Calculated properties

formula	space group	system	method	remark	result	experiment
monoclinic NiC2N2S2	C2/m	-	HSE06 hybrid DFT	-	calculated VBM–CBM gap 2.75 eV	band gap = 2.5 eV (powder, diffuse reflectance)
monoclinic SiSe2	P2_1/c	substitutional Re on the Si site (site 2 of 2), 1 out of 8	HSE06+D3(BJ)	doubtful: this method may have relaxed the cell to another structure than the given one	calculated largest eigenvalue gap in the neighborhood of the Fermi level 1.132 eV; calculated E_gap (HOMO-LUMO) 1.132 eV; highest spin magnetic moment among all atomic sites 0.580 μB	undoped SiSe2 (phase not stated): band gap = 2.4 eV